Calculated properties

Formula & Symmetry & System & Theory & Result & experiment \\
\hline
hexagonal diamond silicon & P6$_3$/mmc, no. 194 & neutral O interstitial, supercell of 36 atoms & HSE06@PBE & computed largest E$_g$ near the Fermi energy 0.963 eV; computed HOMO-LUMO gap 0.963 eV & undoped Si (4-layer polytype, P63/mmc): band gap = 1.2 eV (optical transmission) \\
calcium sulfate & Pmn2$_1$, no. 31 & neutral S vacancy, supercell of 24 atoms & r2SCAN+D3(BJ)-ATM & computed largest E$_g$ near the Fermi energy 3.097 eV; computed HOMO-LUMO gap 2.112 eV & - \\
W$_3$MoS$_8$ & Imm2, no. 44 & neutral S vacancy (site 3 of 4), supercell of 24 atoms & PBE0@PBE & computed largest E$_g$ near the Fermi energy 1.612 eV; computed HOMO-LUMO gap 1.612 eV & Mo0.25W0.75S2 (alloy, P63/mmc): band gap = 2.27 eV (1 layer, 300 K, scanning tunnelling spectroscopy) \\
Mg$_2$SnSiO$_6$ & R3, no. 146 & neutral O self-interstitial, supercell of 40 atoms & LDA & computed largest E$_g$ near the Fermi energy 2.845 eV; computed HOMO-LUMO gap 2.845 eV & - \\
NaLiTaNbO$_6$ & R3, no. 146 & neutral Li vacancy, supercell of 40 atoms & HSEsol & computed largest E$_g$ near the Fermi energy 5.543 eV; computed HOMO-LUMO gap 0.000 eV; net spin magnetisation per cell 1 μ_B; maximum local spin moment 0.112 μ_B & - \\
MgZnO$_2$ & Amm2, no. 38 & - & r2SCAN+D4 & computed largest E$_g$ near the Fermi energy 2.507 eV; computed HOMO-LUMO gap 2.507 eV & Mg0.5Zn0.5O (alloy): band gap = 4.5 eV (film) \\
Li3AgBe4P4 & I4mm & - & PBE0@PBE & computed largest E$_g$ near the Fermi energy 2.118 eV; computed HOMO-LUMO gap 2.118 eV & - \\
In3GaO6 & R3 & Ge substituting for In (site 3 of 3), 1 in 12 & AM05 & computed largest E$_g$ near the Fermi energy 0.860 eV; computed HOMO-LUMO gap 0.000 eV & - \\
potassium chloride & - & - & HSE06@PBE & computed largest E$_g$ near the Fermi energy 6.591 eV; computed HOMO-LUMO gap 6.591 eV & band gap = 8.68 eV (from Wannier series limit, n=1 and 2 lines, optical exciton series) \\
Ge$_3$Si & R$\bar{3}$m, no. 166 & - & PBE0@PBE & computed largest E$_g$ near the Fermi energy 1.548 eV; computed HOMO-LUMO gap 1.548 eV & - \\
In$_3$Al$_2$As$_5$ & Cm, no. 8 & - & PBE0@PBE & computed largest E$_g$ near the Fermi energy 1.699 eV; computed HOMO-LUMO gap 1.699 eV & - \\
magnesium oxide & P4$_2$/mnm, no. 136 & neutral Mg vacancy, supercell of 32 atoms & PBEsol & computed largest E$_g$ near the Fermi energy 3.129 eV; computed HOMO-LUMO gap 0.000 eV & undoped MgO (rock-salt, Fm-3m): band gap = 7.8 eV (approximate) \\